{"formula": "NbMgEuSrO6", "sg": "Cm", "xc": "DFT-r2SCAN", "calculated VBM–CBM gap [eV]": 0.2}
{"formula": "IrPt5O8", "sg": "P-4m2", "xc": "DFT-r2SCAN", "mass density [g/cc]": 12.31, "cohesive energy [eV per atom]": 4.74, "density of states at the Fermi energy [per eV per atom]": 0.622}
{"formula": "FeKTe2", "sg": "I-42d", "xc": "r2SCAN+rVV10", "calculated VBM–CBM gap [eV]": 0.5}
{"formula": "IrRuNa2O6", "sg": "P-1", "xc": "r2SCAN+rVV10", "net magnetic moment μ [μB/atom]": 0.0}
{"formula": "GaScLa2O6", "sg": "R-3", "xc": "DFT-r2SCAN", "net magnetic moment μ [μB/atom]": 0.0}
{"formula": "TlCu3Ga4O12", "sg": "C2/m", "xc": "DFT-r2SCAN", "net magnetic moment μ [μB/atom]": 0.0}
{"formula": "NiTi2As", "sg": "R3m", "xc": "DFT-PBE", "modulus of elasticity in shear [GPa]": 38, "modulus of elasticity [GPa]": 103}
{"formula": "gamma-In2S3", "sg": "P-3m1", "experiment": "In2S3 (R-3c): volume 21.83 Å³/atom (diffraction)", "xc": "DFT-r2SCAN", "volume per atom [Å^3/atom]": 24}
{"formula": "BaSiH2", "sg": "Pnma", "xc": "DFT-r2SCAN", "calculated VBM–CBM gap [eV]": 0.0}
{"formula": "Na3MnPO", "sg": "P4/nmm", "xc": "DFT-r2SCAN", "volume per atom [Å^3/atom]": 17}
{"formula": "Y2Mg3ZrSi4", "sg": "Amm2", "xc": "DFT-r2SCAN", "mass density [g/cc]": 3.76, "decomposition energy ΔEd (compound minus competing phases) [meV atom⁻¹]": 66, "cohesive energy [eV per atom]": 4.36, "density of states at the Fermi energy [per eV per atom]": 0.17}
{"formula": "NbB3", "sg": "Cm", "xc": "a learned potential, on a structure that the potential relaxed and DFT didn't", "mean atomic volume of the structure optimised with a machine-learned potential and not with DFT [Å^3/atom]": 8.75, "MLIP formation energy (MLIP-relaxed structure, no DFT relaxation) [eV per atom]": -0.452, "MLIP energy above competing phases (MLIP-relaxed structure, no DFT relaxation) [meV atom⁻¹]": 122}
{"formula": "SnScKO4", "sg": "Pm", "xc": "DFT-r2SCAN", "net magnetic moment μ [μB/atom]": 0.0}
{"formula": "CuLuBaS3", "sg": "Cmcm", "xc": "DFT-PBE", "volume per atom [Å^3/atom]": 23}
{"formula": "PbNa3F6", "sg": "P21/c", "xc": "DFT-r2SCAN", "mass density [g/cc]": 4.49, "decomposition energy ΔEd (compound minus competing phases) [meV atom⁻¹]": 81, "cohesive energy [eV per atom]": 3.78}
{"formula": "Se6Br2Cl2", "sg": "P-1", "xc": "r2SCAN+rVV10", "calculated VBM–CBM gap [eV]": 1.1}
{"formula": "Na2GeN2", "sg": "I-42d", "xc": "HSEsol", "calculated lowest direct bandgap [eV]": 3.22, "mass density [g/cc]": 3.97}
{"formula": "TlGeCl3", "sg": "R3m", "xc": "DFT-r2SCAN", "volume per atom [Å^3/atom]": 44}
{"formula": "SiB4CP4", "sg": "R3m", "xc": "DFT-PBE", "volume per atom [Å^3/atom]": 12}
{"formula": "AuInCl4", "sg": "P21/c", "xc": "DFT-HSE06", "calculated VBM–CBM gap [eV]": 2.9}
{"formula": "WK2F7", "sg": "P21", "xc": "r2SCAN+U", "volume per atom [Å^3/atom]": 18}
{"formula": "Cd4CsAs3", "sg": "R-3m", "xc": "DFT-r2SCAN", "modulus of elasticity in shear [GPa]": 21, "modulus of elasticity [GPa]": 52}
{"formula": "Mn4TaAs4F", "sg": "I-4", "xc": "r2SCAN+rVV10", "net magnetic moment μ [μB/atom]": 0.0}
{"formula": "SnRa2Br3Cl3", "sg": "Pnma", "xc": "HSEsol", "net magnetic moment μ [μB/atom]": 0.0}
{"formula": "Sn2InPd", "sg": "Cmce", "xc": "DFT-r2SCAN", "volume per atom [Å^3/atom]": 23}
{"formula": "VBO4", "sg": "I41/amd", "xc": "DFT-PBE", "bulk modulus K [GPa]": 248}
{"formula": "Ni2Co2LaB4", "sg": "P-4", "xc": "DFT-r2SCAN", "volume per atom [Å^3/atom]": 11}
{"formula": "SnNF", "sg": "P4/nmm", "xc": "DFT-r2SCAN", "net magnetic moment μ [μB/atom]": 0.0}
{"formula": "Cd2Gd", "sg": "P6/mmm", "xc": "DFT-r2SCAN", "largest atomic magnetic moment [μ_B]": 7.36, "saturation magnetic polarisation Js [T]": 1.22, "Fermi-level spin polarization magnitude [%]": 26, "ferromagnetic stabilization energy relative to the lowest competing magnetic order [meV per magnetic atom]": 22}
{"formula": "Cs3Sn2Br7", "sg": "I4/mmm", "xc": "r2SCAN+rVV10", "net magnetic moment μ [μB/atom]": 0.0}
{"formula": "NaB2F7", "sg": "C2", "xc": "DFT-r2SCAN", "volume per atom [Å^3/atom]": 13}
{"formula": "delafossite cuprous ferrite", "experiment": "density 5.41 g/cm³ (delafossite)", "xc": "r2SCAN+rVV10", "mass density [g/cc]": 5.61, "decomposition energy ΔEd (compound minus competing phases) [meV atom⁻¹]": 41, "cohesive energy [eV per atom]": 4.93}